strontium zinc oxide SrZnO₂ in Pnma, No. 62; r2SCANh; V/N: 13.7 Å³ per atom; vs expt.: volume 13.90 Å³/atom (diffraction)
NiTi2S4 in C2/m; PBEsol+DMFT at 600 K with a fixed double counting, paramagnetic; DMFT spectral gap in the paramagnetic state: 0.0 eV; mass renormalisation factor within DMFT: 1.7; Sommerfeld coefficient γ per formula unit from DMFT: 7.3 mJ/(mol K²); highest DMFT-calculated instantaneous local moment along the quantization axis: 1.51 μ_B; largest long-lived local moment along one axis in paramagnetic DMFT: 0.3 μ_B
Ni₂FeSbO₆ in R3, No. 146; r2SCAN+U; largest local moment: 3.97 μ_B; volume magnetization μ0M: 0.00 T; energy change from FM to the most stable non-FM ordering: -29 meV per magnetic atom
uranium osmium carbide U₂OsC₂ in I4/mmm, No. 139; r²SCAN; magnetic moment per atom: 0.00 μB per atom
LaWN3 in C2/c; r²SCAN; ρ: 7.31 g/cm³; signed distance to the hull of all other phases (positive above): 34 meV atom⁻¹; crystal binding energy relative to isolated atoms: 6.44 eV/atom
PmAg₄Zn₂ intermetallic in I4/mmm, No. 139; r²SCAN (remark: 4f moments left out); magnetic moment per atom: 0.00 μB per atom
CeAuGe in P63mc; r²SCAN; K0: 84 GPa
GeS₂-II; DD-r2SCANH with spin-orbit coupling; calculated Eg: 4.02 eV; vs expt.: GeS2 (amorphous, glass): optical gap 3.2 eV (approximate)
CrBrCl in Pmn2₁, No. 31; r²SCAN; largest local moment: 3.46 μ_B; volume magnetization μ0M: 0.61 T; energy change from FM to the most stable non-FM ordering: 1 meV per magnetic atom
(NH4)2S4 in P21212; a fit to the RPA's screening (on r2SCAN's bands); screening parameter: 1.16 Å⁻¹
Cs₆PtSeI₂ in P4mm, No. 99, species: Cs, start: crystal; r2SCAN+rVV10; mass of cesium liberated in step 1 relative to initial sample mass: 13.4 %
WOF3 in Immm; r2SCAN+rVV10; calculated Eg: 0.00 eV
Tl2ThF6 in P-62m; r2SCAN with spin-orbit coupling; r²SCAN spin-splitting energy ΔE at the VBM: 0.000 meV; r2SCAN Rashba coefficient αR at the valence band maximum: 0.00 eV Å; CBM spin splitting (r2SCAN): 0.000 meV; αR (CBM, r2SCAN): 0.00 eV Å; valence-band-edge valley splitting calculated with r²SCAN: 0.000 meV
Bi2CoHfO6 in Pc; r2SCAN+U; ΔHf: -2.05 eV/atom
manganese selenide Mn₄Se₅ in C2/m, No. 12; r²SCAN; magnetic moment per atom: 2.00 μB per atom
Mn2CuGa in P4/nmm, compare: mixture; PBE against the same mixture; ΔE_PBE vs. competing-phase mixture: -23 meV atom⁻¹
silver gold phosphide AgAuP₃ in C2/m, No. 12; HSE06; calculated minimum vertical gap between the valence and conduction bands: 1.44 eV
BaAl2As2O7 in Cm; r²SCAN; magnetic moment per atom: 0.00 μB per atom
C₅H₈O₄Se₂ in P1, No. 1; r2SCAN+D4; V/N: 12.0 Å³ per atom
potassium lithium telluride KLiTe in P4/nmm, No. 129; PBE; ρ: 3.16 g/cm³; signed distance to the hull of all other phases (positive above): -46 meV atom⁻¹; crystal binding energy relative to isolated atoms: 2.72 eV/atom
Ta4Os2B3 in Pmma; PBE; ρ: 16.31 g/cm³; signed distance to the hull of all other phases (positive above): 102 meV atom⁻¹; crystal binding energy relative to isolated atoms: 8.08 eV/atom; DOS(EF): 0.28 per eV per atom
thorium manganese cobalt antimonide ThMnCoSb₂ in I4/mmm, No. 139; r²SCAN; V/N: 21.1 Å³ per atom
layered perovskite Sr₂RuO₄ in I4/mmm, No. 139; PBE; calculated Eg: 0.00 eV
magnesium manganese telluride MgMn₅Te₈ in P3̄m1, No. 164; HSE06; V/N: 27.9 Å³ per atom
chromium oxide Cr₃O₈ in P1̄, No. 2, element: Li; r²SCAN; calculated bandgap of the Li-filled structure: 1.53 eV
chromium rhenium carbide Cr₃Re₂C₃ in P6̄m2, No. 187; r²SCAN; ΔHf: 0.14 eV/atom
Re5Os2B4 in R-3m; r²SCAN; ΔHf: -0.24 eV/atom
lanthanum nickel oxide LaNiO₃ in R3̄c, No. 167; r2SCAN+rVV10; ρ: 7.32 g/cm³; signed distance to the hull of all other phases (positive above): -81 meV atom⁻¹; crystal binding energy relative to isolated atoms: 6.10 eV/atom; vs expt.: density 7.219 g/cm³ (rhombohedral)
KICl₂ in P4/mmm, No. 123; r²SCAN; calculated Eg: 1.32 eV
Ce₂SbN₂ in I4/mmm, No. 139; PBEsol; fraction of time with no 4f electrons on Ce within the Kondo model: 51 %; log₁₀(TK/K): 4.3; energy-averaged 4f-shell hybridization (−3 eV ≤ E − EF ≤ 0): 474 meV
MnS3 in Pnnm; PBE; magnetic moment per atom: 0.00 μB per atom
Li3SrMnN3 in R-3; HSE06; calculated minimum vertical gap between the valence and conduction bands: 2.67 eV; vs expt.: band gap 1.11 eV (powder, diffuse reflectance)